Simulation summary

When Ga2AsBi in P-4m2 (at 1.5 GPa) is calculated with SCAN, the volume is 21.9 Å³ per atom.
When a sheet of MoO3 (-0.8% biaxial strain in its plane) is calculated with TPSS, the calculated band gap is 1.83 eV.
When SnPbBa2O6 in P4/mmm, #123 is calculated with PBEsol, the lattice constant a is 5.959 Å, the lattice constant c is 4.213 Å, the density is 7.732 g/cm³, the mean distance to the nearest neighbour is 2.255 Å, the shortest distance from O to its first shell of neighbours is 2.055 Å and the longest distance from O to its first shell of neighbours is 2.158 Å.
We ran LDA on Bi3AsO7 in P-1, #2 (+1% (001) biaxial strain, out-of-plane dimension fixed) and found that its hole mass (harmonic mean over directions) is 1.954 m_e.
We ran vdW-DF-cx on PbSiCSn in R3m, #160 (same cell size and shape as GeSiCSn) and found that its density of states within about 0.2 eV of the Fermi level is 0.332 states/eV per atom and its mean Fermi velocity is 9.352 10⁵ m/s.
We ran HSEsol on Cr2YRbO6 in P4/mmm, #123 and found that its largest spin moment on one atom is 1.802 μB.
We ran PBE+rVV10L on B2NAs in P-6m2 and found that its volume is 13.9 Å³ per atom.
We ran PBE on Ta5P6 in P63/mcm and found that its lattice constant a is 6.046 Å, its lattice constant c is 11.77 Å, its density is 9.725 g/cm³, its mean distance to the nearest neighbour is 2.510 Å, its shortest distance from Ta to its first shell of neighbours is 2.508 Å and its longest distance from Ta to its first shell of neighbours is 2.592 Å.
We ran PBEsol on α-HGaO2 (remark: doubtful) and found that its hole mass (harmonic mean over directions) is 2.677 m_e.
When Al2NP in R3m is calculated with LDA, the shear modulus (Hill average) is 59.87 GPa, the Young's modulus (Hill average) is 153.2 GPa, the elastic constant C11 is 192.6 GPa, the elastic constant C12 is 64.54 GPa, the elastic constant C13 is 65.27 GPa and the elastic constant C33 is 281.7 GPa.
When ScRuGe in P-62m is calculated with rSCAN, the calculated band gap is 0.00 eV.
We ran PBE on VHf2 in P-3m1, #164 and found that its volume is 19.8 Å³ per atom.
We ran PBEsol on AlAgSSe in R3m, #160 (+3% (0001) biaxial strain, out-of-plane dimension fixed) and found that its calculated band gap is 0.00 eV.
As measured, Cs2SiF6 (Fm-3m) has a volume of 19.52 Å³/atom (diffraction). When Cs2SiF6 in Fm-3m is calculated with SevenNet-0 (machine-learned potential), the volume is 20.7 Å³ per atom.
When a 2D slab of diantimony trisulfide (Sb2S3) (same cell size and shape as Sb2Se3) is calculated with HSE06@PBE, the calculated smallest direct gap is 1.539 eV.
When a 2D slab of GaInS2 is calculated with HSE06@PBE (remark: doubtful), the ionization energy is 7.08 eV.
In experiments on unstrained SiO2 (P42/mnm), the optical gap is 8.75 eV (single crystal, 290 K, optical absorption threshold). We ran PBE0@PBE on alpha-quartz silicon(IV) oxide in P3_221, #154 (biaxially strained by -1% in the (0001) plane) and found that its calculated smallest direct gap is 8.648 eV.
We ran PBE on WTiO5 in Amm2, #38 and found that its lattice constant a is 3.780 Å, its lattice constant b is 3.814 Å, its lattice constant c is 12.84 Å, its density is 5.591 g/cm³, its mean distance to the nearest neighbour is 1.890 Å and its shortest distance from O to its first shell of neighbours is 1.811 Å.
We ran PET-OMat-S (machine-learned potential) on AlGaN2 in P3m1, #156 (under 0.5 GPa pressure) and found that its volume is 11.2 Å³ per atom.
We ran PBEsol on Ru3Si2 in P-6m2, #187 (same cell size and shape as Ru3Ge2) and found that its density of states within about 0.2 eV of the Fermi level is 1.097 states/eV per atom.
Experiment gives unstrained Cs3Sb (alloy, Fd-3m) a band gap of 1.6 eV (300 K). We ran HSE06@PBE on cubic tricesium antimonide (under uniaxial strain of +1.2% in the [110] direction) and found that its calculated smallest direct gap is 1.793 eV.
As measured, Ti (P63/mmc) has a Young's modulus of 116 GPa (ultrasonic pulse-echo). As measured, Ti (α (hcp), P63/mmc) has a shear modulus of 44 GPa (293 K). We ran PET-OMat-S (machine-learned potential) on face-centered cubic titanium and found that its shear modulus (Hill average) is 34.30 GPa, its Young's modulus (Hill average) is 90.76 GPa, its elastic constant C11 is 116.1 GPa, its elastic constant C12 is 70.16 GPa and its elastic constant C44 is 44.89 GPa.
When manganese monoselenide (MnSe) in R-3m, #166 (biaxially strained by +2% in the (0001) plane) is calculated with PBEsol+U, the largest spin moment on one atom is 4.502 μB.
When AlZnAu in F-43m, #216 (same cell size and shape as PtZnAl) is calculated with MACE-MPA-0 (machine-learned potential), the lowest optical phonon at the zone centre (negative if imaginary) is 171.9 cm⁻¹.